{"formula": "Co11Si5", "sg": "#221", "xc": "SevenNet-0 (machine-learned potential)", "volume per atom [Å3/atom]": 10.6}
{"formula": "CaMg2MnSe4", "sg": "#69", "case": "Bi_Se defect (next to 1 Ca, 4 Mg and 1 Mn), site fraction 1/16", "xc": "PBEsol+DMFT", "largest persistent d-electron local moment in the paramagnet [Bohr magnetons]": 4.815, "maximum instantaneous local moment of a d shell [Bohr magnetons]": 4.833}
{"formula": "TiW2Mn (110) surface", "sg": "#216", "case": "thickness t = 10.8 Å", "xc": "rMS-RPBEl", "magnetic moment per atom [Bohr magnetons per atom]": 0.23}
{"formula": "ZrFe5Ga7", "sg": "#5", "case": "V_Ga (q = 0) defect (next to 6 Fe, 7 Ga and 1 Zr), 26-atom cell, μi = μi(pure element)", "xc": "WC", "remark": "doubtful: it includes the strain energy of another functional's geometry", "defect formation enthalpy ΔHf [eV]": 2.05}
{"formula": "Ti5NbCo6", "sg": "#12", "case": "Ir_Co defect (next to 5 Co, 2 Nb and 6 Ti), site fraction 1/12", "xc": "DFT-PBEsol", "remark": "doubtful: it relaxed to a cell whose proportions differ from the given one's by over 8%", "substitution energy [eV]": -0.83}
{"formula": "La3Pt4Ge2", "sg": "C2/m", "case": "neutral La vacancy (site 2 of 2), 27-atom cell, from the pure elements", "xc": "BEEF-vdW", "remark": "doubtful: it includes the strain energy of another functional's geometry", "defect formation enthalpy ΔHf [eV]": 3.79}
{"formula": "GaAlNAs", "sg": "#8", "case": "Al_As (q = 0) defect (next to 1 Al and 3 Ga), 36-atom supercell", "xc": "optB88-vdW", "average DOS within approximately ±0.4 eV of the Fermi level [states/eV per atom]": 0.151}
{"formula": "Sc2TaNbO8", "sg": "Immm", "case": "N substituting for O (next to 2 Sc and 1 Ta), 12.5% N", "xc": "SCAN", "total magnetic moment per cell [Bohr magnetons]": 1, "highest spin magnetic moment among all atomic sites [Bohr magnetons]": 0.559}
{"formula": "La3Ga4Cl", "sg": "#140", "case": "In_Ga defect, site fraction 1/16", "xc": "DFT-HSE06", "average DOS within approximately ±0.4 eV of the Fermi level [states/eV per atom]": 0.281}
{"formula": "chalcopyrite AgAlSe2", "measured": "band gap 2.7 eV (powder, diffuse reflectance)", "xc": "optPBE-vdW", "calculated largest gap near EF [eV]": 1.124, "calculated electronic gap between occupied and empty levels [eV]": 1.124}
{"formula": "Ta2NbVO10", "sg": "#38", "xc": "DFT-HSE06", "calculated largest gap near EF [eV]": 3.364, "calculated electronic gap between occupied and empty levels [eV]": 3.364}
{"formula": "In2Ga5AlP8", "sg": "#156", "case": "V_Ga (q = 0) defect (site 4 of 5), 48-atom supercell", "xc": "DFT-PBEsol", "remark": "doubtful", "total magnetic moment per cell [Bohr magnetons]": 0.125, "highest spin magnetic moment among all atomic sites [Bohr magnetons]": 0.043}
{"formula": "LaZrSbO6", "sg": "P312", "case": "(11-20) surface, 8.1 Å film", "xc": "DFT-r2SCAN", "ionisation energy [eV]": 6.89}
{"formula": "Si2CN4", "sg": "Pc", "case": "Nb substituting for Si, 1 in 8", "xc": "MS2", "total magnetic moment per cell [Bohr magnetons]": 1, "highest spin magnetic moment among all atomic sites [Bohr magnetons]": 0.775}
{"formula": "CuIn5 (100) surface", "sg": "#140", "case": "thickness t = 3.5 Å", "xc": "DFT-HSE06", "remark": "doubtful", "workfunction [eV]": 3.98}
{"formula": "gamma′-Ni3Al (311) surface", "sg": "#221", "case": "thickness t = 5.3 Å", "xc": "MACE-MPA-0 (machine-learned potential)", "γ_surf [J m⁻²]": 2.50}
{"formula": "GaSi3Sn4Bi4", "sg": "Cm", "xc": "DFT-HSE06", "average DOS within approximately ±0.4 eV of the Fermi level [states/eV per atom]": 0.392}
{"formula": "HfNbCoGe2", "sg": "C2/m", "xc": "PET-OMat-S (machine-learned potential)", "Debye temperature from elastic constants [K]": 350.3}
{"formula": "A15 Mo3Si", "case": "Na_Mo defect, site fraction 1/24", "xc": "HSE12s", "average DOS within approximately ±0.4 eV of the Fermi level [states/eV per atom]": 0.387}
{"formula": "In2AlBSb4", "sg": "#38", "xc": "r²SCAN+rVV10", "calculated Eg [eV]": 0.00}
{"formula": "Ba2InGaO5", "sg": "#46", "xc": "DFT-PBEsol", "cell length a [Å]": 15.45, "length of lattice vector b [Å]": 6.116, "c [Å]": 5.912}
{"formula": "MnCr2GeTe6", "sg": "#146", "xc": "PBEsol+DMFT", "largest persistent d-electron local moment in the paramagnet [Bohr magnetons]": 3.329, "maximum instantaneous local moment of a d shell [Bohr magnetons]": 3.561}
{"formula": "Ni2SeTe2 (001) surface", "sg": "#2", "case": "thickness t = 9.9 Å", "xc": "DFT-HSE06", "remark": "doubtful: it includes the strain energy of another functional's geometry", "γ_surf [J m⁻²]": -0.07}
{"formula": "half-Heusler HfRhAs", "xc": "DFT-PBEsol", "volume per atom [Å3/atom]": 18.1}
{"formula": "K3HfTa2O9", "sg": "#164", "case": "C_i (q = 0) defect, 45-atom cell, μi = μi(pure element)", "xc": "DFT-HSE06", "remark": "doubtful: it includes the strain energy of another functional's geometry", "defect formation enthalpy ΔHf [eV]": -2.57}
{"formula": "CsPdTe (010) surface", "sg": "#12", "case": "thickness t = 9.1 Å", "xc": "DFT-r2SCAN", "electron affinity [eV]": 3.94}
{"formula": "La2NiGa6 (110) surface", "sg": "#225", "case": "thickness t = 6.2 Å", "xc": "DFT (LDA)", "calculated Eg [eV]": 0.00}
{"formula": "NaLa2C3O9F", "sg": "#187", "case": "P_O defect (3-fold site), site fraction 1/27", "xc": "DFT-HSE06", "cell length a [Å]": 5.102, "c [Å]": 8.834, "mean separation between the doped site and its nearest neighbour (NN) [Å]": 1.750, "per-atom volume change ΔV/V0 [%]": 2.729}
{"formula": "LaYAgZn", "sg": "#216", "xc": "DFT-r2SCAN", "average DOS within approximately ±0.2 eV of the Fermi level [states/eV per atom]": 0.800, "average band velocity magnitude at EF [10⁵ m/s]": 3.740}
{"formula": "Mg2AuAg", "sg": "#123", "case": "Cd_Mg defect, site fraction 1/16", "xc": "DFT-HSE06", "average DOS within approximately ±0.4 eV of the Fermi level [states/eV per atom]": 0.250}
{"formula": "CaCu2Al", "case": "(11-20) film, about 10 Å thick, with Si for the outermost Al", "xc": "DFT-HSE06", "workfunction [eV]": 3.49}
{"formula": "Ca2PN3", "sg": "Cmce", "case": "(001) surface, 11.2 Å film", "xc": "TM", "ionisation energy [eV]": 4.07}